Benchmark for Cs2Hg3S4 (Ibam)

### Volume
| source | value | notes |
|---|---|---|
| DFT (PBEsol) | 28.73 Å³/atom | calculated |
| LAK | 31.37 Å³/atom | calculated |
| optB88-vdW | 29.92 Å³/atom | calculated |
| revPBE | 33.95 Å³/atom | calculated |
| rVV10 | 30.1 Å³/atom | calculated |
| rev-vdW-DF2 | 29.49 Å³/atom | calculated |
| PBE0 | 30.5 Å³/atom | calculated |
| DFT (r2SCAN) | 30.13 Å³/atom | calculated |
| HSE06+D3 | 28.25 Å³/atom | calculated |
| r2SCAN+D4 | 29.57 Å³/atom | calculated |
| DFT-LDA | 27.24 Å³/atom | calculated |
| hybrid DFT (HSE06) | 30.35 Å³/atom | calculated |
| BEEF-vdW | 32.48 Å³/atom | calculated |
| DFT (PBE) | 31.41 Å³/atom | calculated |
| lab | 29.19 Å³/atom | 293 K, diffraction |

### Band gap
| source | value | notes |
|---|---|---|
| mTASK, on the r2SCAN+rVV10 structure | 3.44 eV | calculated |
| DFT-LDA | 1.68 eV | calculated |
| LAK, on the r2SCAN+rVV10 structure | 2.52 eV | calculated |
| GLLB-SC, on the r2SCAN+rVV10 structure | 3.61 eV | calculated |
| SCAN | 2.27 eV | calculated |
| LAK | 2.35 eV | calculated |
| DFT (r2SCAN) | 2.20 eV | calculated |
| PBE0 | 3.50 eV | calculated |
| DD-RSH-CAM with spin-orbit coupling, on the r2SCAN+rVV10 structure | 3.55 eV | calculated |
| QSGW with the vertex, on the r2SCAN+rVV10 structure | 3.56 eV | calculated |
| hybrid DFT (HSE06) | 2.83 eV | calculated |
| DFT (PBEsol) | 1.72 eV | calculated |
| optB86b-vdW | 1.80 eV | calculated |
| DFT (PBE) | 1.76 eV | calculated |
| lab | 2.8 eV | optical gap, roughly, at an unstated temperature |
| lab | 2.81 eV | direct |